Computed values

PBEsol predicts that CoFe7 (Fm-3m, #225) (remark: doubtful) has a mean atomic volume of 10.0 Å3/atom. PBEsol gives CaFe2Si2 (I4/mmm, #139) a mean atomic volume of 14.9 Å3/atom. PBEsol gives VTe (Cmcm) a mean atomic volume of 20.6 Å3/atom. Experimentally, VTe (P63/mmc) has a volume of 20.61 Å³/atom (diffraction). PET-OMAD-S (machine-learned potential) gives Cd3ZnS3Te (P3m1) (at 2 GPa) a mean atomic volume of 24.6 Å3/atom. PBEsol predicts that Ag2NiAl3 (P3m1) has a mean atomic volume of 15.1 Å3/atom. PBEsol predicts that D019 Fe3Ga (P63/mmc) (-2% biaxial strain in the (0001) plane) has a mean atomic volume of 11.2 Å3/atom. In experiments on unstrained Fe3Ga (Pm-3m), the volume is 12.67 Å³/atom (diffraction). PBEsol gives Sr4Au3Sn (Pmm2) a mean atomic volume of 29.8 Å3/atom. GFN1-xTB (tight binding) predicts that Bi2Se3 (bismuth triselenide) (R-3m, #166) (under 2 GPa) has a mean atomic volume of 24.1 Å3/atom. Experimentally, Bi2Se3 (R-3m) at ambient pressure has a volume of 28.38 Å³/atom (diffraction). PBEsol predicts that Os4FeGa5 (P4/mmm) (-1.6% biaxial strain in the (110) plane) has a mean atomic volume of 13.1 Å3/atom. MACE-MPA-0 (machine-learned potential) gives Co9FePt2 (P3m1, #156) a mean atomic volume of 12.1 Å3/atom. PET-MAD-S 1.6 (machine-learned potential) gives MgSe16W4Zn3 (C2, #5) a mean atomic volume of 24.8 Å3/atom. r2SCAN gives PSeU (P4/nmm, #129) a mean atomic volume of 21.8 Å3/atom. As measured, PSeU (P4/nmm) has a volume of 21.30 Å³/atom (diffraction).